MgZrMo3O12 (Pna21): theory against experiment

Volume: calculated: hybrid DFT (HSE06) 18.17 Å³/atom; DFT (r2SCAN) 17.9 Å³/atom; HSEsol 17.75 Å³/atom | experiment: 17.60 Å³/atom (298 K, diffraction)